DFT results

formula, space group, system, theory, remark, result, expt.
delafossite silver indium oxide, #166, under 20 GPa pressure, PET-OMAD-S (machine-learned potential), -, cell volume per atom 12.9 Å³ per atom, AgInO2 (R-3m) at ambient pressure: volume 14.63 Å³/atom (diffraction)
cubic cadmium telluride, -, under 3 GPa pressure, r2SCAN, -, lattice parameter a 6.421 Å; crystallographic density Dx 6.023 g/cm³; mean nearest-neighbour (NN) spacing 2.780 Å; smallest first-neighbour distance of tellurium 2.780 Å; distance from tellurium to the furthest atom in its first coordination sphere 2.780 Å; volumetric change -6.154 %, "CdTe (cubic, F-43m) at ambient pressure: density 5.86 g/cm³; CdTe (β, cubic, F-43m) at ambient pressure: a = 6.48 Å"
rock-salt MgSe, Fm-3m, -, PBEsol, -, bulk modulus K 65 GPa, "bulk modulus 62.8 GPa (powder, energy-dispersive X-ray diffraction under pressure)"
cubic boron arsenide, #216, under 12 GPa pressure, PBE, without LO-TO splitting, highest Γ-point phonon frequency 733 cm^-1, "BAs (zinc blende, F-43m) at ambient pressure: highest zone-centre phonon 698 cm⁻¹ (single crystal, 294 K, Raman spectroscopy)"
rocksalt zirconium carbide, -, "biaxial ε∥ = +1.5%, (001) plane", PET-OMAD-S (machine-learned potential), -, E_strained − E_unstrained 9.542 meV/atom; half-trace of the in-plane stress tensor (compression negative) 7.814 GPa, -
ScAl2N3, P3m1, -, LDA, -, calculated band gap 2.84 eV, -
ZrSiC2, R3m, -, r2SCAN, -, calculated Eg^dir 1.305 eV, -
cubic ZrV3, #225, -, WC, -, density of states within about 0.4 eV of the Fermi energy 1.728 states/eV per atom, -
rhombohedral InAlO3, #160, -, PBEsol, -, lattice parameter a 3.242 Å; c 17.93 Å; crystallographic density Dx 5.791 g/cm³; mean nearest-neighbour (NN) spacing 1.938 Å; smallest first-neighbour distance of indium 2.159 Å; distance from indium to the furthest atom in its first coordination sphere 2.179 Å, -
KYS2, R-3m, -0.75% biaxial strain in the (0001) plane, PW91, -, E_strained − E_unstrained 1.012 meV/atom; half-trace of the in-plane stress tensor (compression negative) -0.777 GPa, -
CuAu-ordered GaAlN2, P-4m2, -, PBEsol, -, bulk modulus K 194 GPa, -
tetragonal Sr2ZnN2, #139, "+2.25% biaxial strain in (001), no Poisson relaxation", vdW-DF-C09, -, E_strained − E_unstrained 10.18 meV/atom; half-trace of the in-plane stress tensor (compression negative) 3.653 GPa, -